Calculated properties

tetragonal Mg₂GeSe₄(1 0 1) surface (I4̄2m), film thickness 5.2 Å
functional: DFT (r2SCAN)
calculated direct gap E_g,dir: 2.772 eV
expt.: bulk Mg2GeSe4 (orthorhombic, Pnma): band gap = 2.02 eV (single crystal)

tetragonal RbKMgH₄(1 0 0) surface (I4mm), film thickness 4.1 Å
functional: sX-LDA
calculated direct gap E_g,dir: 3.201 eV

rhombohedral ordered Rb₂S₀.₅Se₀.₅(112̄0) surface (R3̄m), film thickness 5.5 Å
functional: TASK
remark: doubtful: the result may have an error that comes from the set-up or the analysis
calculated direct gap E_g,dir: 2.748 eV

rhombohedral InSbO₃ (R3m)
functional: HSE12s
calculated direct gap E_g,dir: 4.990 eV

monoclinic SnSi₂Ge₃(1 1 0) surface (C2/m), H-terminated 7.9 Å slab
functional: HSEsol
calculated direct gap E_g,dir: 1.756 eV

tetragonal LaOBr (lanthanum oxybromide) (P4/nmm), (1 0 1)-oriented surface, film thickness 14.3 Å
functional: MS-PBEl
calculated direct gap E_g,dir: 3.518 eV
expt.: bulk LaOBr (P4/nmm): optical gap = 5.35 eV (powder, diffuse reflectance edge)

rhombohedral HfPt₂S₆ (R3̄), nanosheet, 1 ML
functional: evGW0@r2SCAN
calculated direct gap E_g,dir: 3.353 eV

monoclinic ordered RbCl₀.₈I₀.₂(1 0 0) surface (C2/m), film thickness 13.6 Å
functional: DFT (LDA)
calculated direct gap E_g,dir: 2.925 eV

monoclinic BaSn₂Te₃(1 0 0) surface (C2/c), film thickness 14.0 Å
functional: hybrid DFT (HSE06)
calculated direct gap E_g,dir: 1.436 eV

orthorhombic BiF₃ (bismuth trifluoride) (Cmcm), (0 0 1)-oriented surface, film thickness 10.9 Å
functional: hybrid DFT (HSE06)
calculated direct gap E_g,dir: 6.444 eV

rhombohedral NaCd₄As₃(112̄0) surface (R3̄m), film thickness 4.4 Å
functional: SOGGA
calculated direct gap E_g,dir: 0.653 eV

M-YTaO4 (C2/c), (110) surface, 14.2 Å film
functional: hybrid DFT (HSE06)
calculated direct gap E_g,dir: 5.229 eV
expt.: bulk YTaO4 (C2/c): band gap = 5.0 eV (transmittance)